Simulation summary

Q: What does HSE06 give for SrLaAg2Pb2 (P-3m1)?
A: The density of states within about 0.2 eV of the Fermi level is 0.344 states/eV per atom.

Q: What does r²SCAN+D3(BJ) give for Ga4Se3S (P63mc) (-2.4% biaxial strain in the (0001) plane)?
A: The volume is 23.0 Å³ per atom.

Task: estimate the PBEsol+SOC result for intermetallic W2Co3Cu (R-3m).
Answer: density of states within about 0.2 eV of the Fermi level 1.356 states/eV per atom, largest spin moment on one atom 0.374 μB and largest orbital moment on one atom, in size 0.024 μB

Q: What does HSE06 give for Mg3Se2Te (Imm2)?
A: The lowest optical phonon at the zone centre (negative if imaginary) is 62.45 cm⁻¹.

Q: What does EAM (force field) give for intermetallic TaW2Mo5 (I4/mmm)?
A: The volume is 16.0 Å³ per atom.

Q: What does HISS give for intermetallic Au5Ni (P4/mmm) (on the lattice of Pt5Ni)?
A: The density of states within about 0.2 eV of the Fermi level is 0.264 states/eV per atom.

Q: What does r2SCAN give for KInSi2O6 (C2/c)?
A: The formation energy is -2.63 eV per atom.

Task: estimate the HSE06 result for the lead cadmium tin sulfide Pb2CdSn2S5 (R-3m) (+0.75% biaxial strain in the (0001) plane).
Answer: calculated smallest direct gap 0.670 eV

Task: estimate the PBEsol result for the platinum copper silicide Pt2CuSi (P4/mmm) (on the lattice of Rh2CuSi).
Answer: calculated band gap 0.00 eV

Q: What does PBEsol give for Ga4Te3Se3 (P1) (at 6 GPa) (remark: doubtful)?
A: The static dielectric constant is 15.6.

Q: What does r2SCAN give for the indium gallium arsenide In3GaAs4 (P-4m2) (+1.5% biaxial strain in the (110) plane, other dimensions held)?
A: The lowest optical phonon at the zone centre (negative if imaginary) is 50.55 cm⁻¹.

Task: estimate the AM05 result for zinc blende magnesium telluride.
Answer: volume 34.5 Å³ per atom
Measurements on MgTe (P63mc) find a volume of 32.42 Å³/atom (diffraction).